Simulation summary

| Compound | Symmetry | Case | Theory | Remark | Result | experiment |
|---|---|---|---|---|---|---|
| cubic SrHfO3 | Pm-3m | - | PBEsol | - | VRH Poisson's ratio 0.250; v_L (polycrystal) 6.420 km s⁻¹; polycrystalline transverse sound velocity 3.705 km s⁻¹; θ_D^el 510.0 K | SrHfO3 (orthorhombic perovskite, Pnma): longitudinal speed of sound 6118 m/s (ceramic, 298 K, 91% dense, ultrasonic pulse-echo), transverse speed of sound 3531 m/s (ceramic, 298 K, 91% dense, ultrasonic pulse-echo), Debye temperature 490 K (ceramic, from elastic constants, 91% dense, ultrasonic pulse-echo) |
| face-centered cubic Co | - | - | PBE | doubtful | VRH Poisson's ratio 0.293; v_L (polycrystal) 6.202 km s⁻¹ | Poisson's ratio 0.337 (β (fcc), 298 K); Co (P63/mmc): longitudinal speed of sound 5.73 km/s (polycrystal) |
| cubic Ba2OsAlS6 | #225 | - | r2SCAN | - | VRH Poisson's ratio 0.312; v_L (polycrystal) 4.992 km s⁻¹; polycrystalline transverse sound velocity 2.611 km s⁻¹; θ_D^el 312.4 K | - |
| spinel Sn3N4 | Fd-3m | - | PBE | - | VRH Poisson's ratio 0.221; empirical-model Hv 14.14 GPa; v_L (polycrystal) 6.111 km s⁻¹; polycrystalline transverse sound velocity 3.659 km s⁻¹; θ_D^el 500.4 K | Vickers hardness 11 GPa (load 1 N) |
| modified-fluorite RuO2 | - | - | PBEsol | - | VRH Poisson's ratio 0.279; v_L (polycrystal) 8.190 km s⁻¹; polycrystalline transverse sound velocity 4.532 km s⁻¹; θ_D^el 714.5 K | RuO2 (P42/mnm): Debye temperature 544 K (single crystal, calorimetric, T^3 term of specific heat down to 2 K) |
| cubic GeTe | - | - | PBE | - | VRH Poisson's ratio 0.170; v_L (polycrystal) 4.144 km s⁻¹; polycrystalline transverse sound velocity 2.613 km s⁻¹; θ_D^el 285.6 K | GeTe (R3m): Poisson's ratio 0.27 (resonant ultrasound spectroscopy at room temperature), transverse speed of sound 1.74 km/s (polycrystal, 300 K, resonant ultrasound); GeTe (rhombohedral, R3m): longitudinal speed of sound 3.384 km/s (ceramic, 300 K, ultrasonic flaw detector), Debye temperature 215.3 K (ceramic, 300 K, from elastic constants, derived from ultrasonic sound velocities) |
| rock-salt PbSe | #225 | - | PBE | - | VRH Poisson's ratio 0.256; v_L (polycrystal) 3.242 km s⁻¹; polycrystalline transverse sound velocity 1.857 km s⁻¹; θ_D^el 197.5 K | Poisson's ratio 0.28, longitudinal speed of sound 3200 m/s (300 K, ultrasonic pulse-echo), transverse speed of sound 1760 m/s (NaCl type), Debye temperature 138 K (cubic, single crystal) |
| zinc-blende CdS | - | - | PBE | - | VRH Poisson's ratio 0.353; v_L (polycrystal) 4.103 km s⁻¹; polycrystalline transverse sound velocity 1.956 km s⁻¹; θ_D^el 221.5 K | CdS (hexagonal, P63mc): Poisson's ratio 0.38 (polycrystal, 293 K); CdS (hexagonal, class 6mm, P63mc): transverse speed of sound 1800 m/s (piezoelectrically stiffened shear mode v4D); CdS (wurtzite, P63mc): longitudinal speed of sound 4.24 km/s, Debye temperature 219.32 K (from elastic constants) |
| cubic CaTiO3 | - | - | PBEsol | - | VRH Poisson's ratio 0.255; v_L (polycrystal) 9.210 km s⁻¹; polycrystalline transverse sound velocity 5.281 km s⁻¹; θ_D^el 776.8 K | CaTiO3 (Pnma): Debye temperature 750 K (calorimetric, from low-temperature heat capacity); CaTiO3 (orthorhombic, Pnma): longitudinal speed of sound 8.84 km/s (polycrystal); CaTiO3 (perovskite, Pnma): Poisson's ratio 0.25, transverse speed of sound 5.07 km/s (isotropic aggregate value) |
| cubic BaTiO3 | #221 | same cell size and shape as PbTiO3 | PBEsol | - | VRH Poisson's ratio 0.245; v_L (polycrystal) 7.758 km s⁻¹; polycrystalline transverse sound velocity 4.506 km s⁻¹; θ_D^el 649.1 K | unstrained BaTiO3 (P4mm): Poisson's ratio 0.325 (298 K), longitudinal speed of sound 5.5 km/s (sample density 5.6 g/cm3), transverse speed of sound 3.03 km/s (293 K, sample density 5.5 g/cm3) |
| vacancy-ordered double perovskite Cs2ZrI6 | - | - | PBEsol | - | VRH Poisson's ratio 0.272; v_L (polycrystal) 1.980 km s⁻¹; polycrystalline transverse sound velocity 1.108 km s⁻¹; θ_D^el 105.1 K | - |
| zinc-blende GaAs | F-43m | - | LAK | - | VRH Poisson's ratio 0.215; empirical-model Hv 7.117 GPa; v_L (polycrystal) 5.081 km s⁻¹; polycrystalline transverse sound velocity 3.062 km s⁻¹; θ_D^el 350.0 K | Poisson's ratio 0.29 (sphalerite), microindentation hardness 7.5 GPa, longitudinal speed of sound 5.24 km/s, transverse speed of sound 3.35 km/s (300 K), Debye temperature 344 K (cubic) |
| L12 TiPt3 | #221 | - | PBE | - | VRH Poisson's ratio 0.298; v_L (polycrystal) 4.734 km s⁻¹; polycrystalline transverse sound velocity 2.539 km s⁻¹; θ_D^el 339.6 K | - |
| AlSb | - | - | PBEsol | - | VRH Poisson's ratio 0.271; empirical-model Hv 4.392 GPa; v_L (polycrystal) 4.683 km s⁻¹; polycrystalline transverse sound velocity 2.623 km s⁻¹; θ_D^el 282.2 K | Poisson's ratio 0.33 (zincblende), Knoop hardness 4 GPa, longitudinal speed of sound 4.91 km/s, transverse speed of sound 2.84 km/s, Debye temperature 292 K |
| cubic InAlO3 | #221 | - | PBEsol | - | VRH Poisson's ratio 0.302; v_L (polycrystal) 7.058 km s⁻¹; polycrystalline transverse sound velocity 3.759 km s⁻¹; θ_D^el 581.5 K | - |
| cubic HfNF | #216 | - | vdW-DF-C09 | - | VRH Poisson's ratio 0.383; v_L (polycrystal) 5.161 km s⁻¹; polycrystalline transverse sound velocity 2.251 km s⁻¹; θ_D^el 337.5 K | - |
| diamond cubic Sn | - | - | r2SCAN | - | VRH Poisson's ratio 0.256; empirical-model Hv 3.833 GPa; v_L (polycrystal) 3.727 km s⁻¹; polycrystalline transverse sound velocity 2.134 km s⁻¹; θ_D^el 215.1 K | Debye temperature 210 K (gray); Sn (I41/amd): Poisson's ratio 0.36, Vickers hardness 0.05 GPa, longitudinal speed of sound 3300 m/s (293 K), transverse speed of sound 1.67 km/s (298 K) |
| bcc Cr | - | - | PBE | - | VRH Poisson's ratio 0.296; v_L (polycrystal) 7.637 km s⁻¹; polycrystalline transverse sound velocity 4.109 km s⁻¹; θ_D^el 604.0 K | Poisson's ratio 0.21 (bcc), longitudinal speed of sound 6.65 km/s (polycrystal, 293 K), transverse speed of sound 4005 m/s (293 K), Debye temperature 600 K (bulk value) |
| cubic AgLi | #221 | same cell size and shape as AgMg | PBE | - | VRH Poisson's ratio 0.331 | - |
| ZrVMnOs | F-43m | - | PET-OMat-S (machine-learned potential) | - | VRH Poisson's ratio 0.333; v_L (polycrystal) 5.373 km s⁻¹; polycrystalline transverse sound velocity 2.691 km s⁻¹; θ_D^el 365.1 K | - |
| cubic BaZrO3 | Pm-3m | - | PBE | - | VRH Poisson's ratio 0.245; v_L (polycrystal) 6.690 km s⁻¹; polycrystalline transverse sound velocity 3.887 km s⁻¹; θ_D^el 519.4 K | Poisson's ratio 0.237 (polycrystal, 96% dense, 298 K), Debye temperature 544 K (from elastic constants, ultrasonic pulse echo) |
| cubic SnBi | #225 | - | r2SCAN | - | VRH Poisson's ratio 0.286; v_L (polycrystal) 3.147 km s⁻¹; polycrystalline transverse sound velocity 1.723 km s⁻¹; θ_D^el 181.2 K | - |
| rock-salt GaN | #225 | - | r2SCAN | - | VRH Poisson's ratio 0.226; v_L (polycrystal) 7.939 km s⁻¹; polycrystalline transverse sound velocity 4.723 km s⁻¹; θ_D^el 737.0 K | GaN (P63mc): Poisson's ratio 0.255 (isotropic average of measured elastic constants), longitudinal speed of sound 7.799 km/s (single crystal, average of measured single-crystal elastic constants), transverse speed of sound 4.44 km/s (from the single-crystal elastic constants); GaN (wurtzite, P63mc): Debye temperature 636 K (0 K, from elastic constants, derived from measured elastic constants) |
| cubic AlP | #216 | same cell size and shape as AlAs | r2SCAN | - | VRH Poisson's ratio 0.163; v_L (polycrystal) 7.570 km s⁻¹; polycrystalline transverse sound velocity 4.805 km s⁻¹; θ_D^el 554.2 K | unstrained AlP (F-43m): Debye temperature 687 K (300 K) |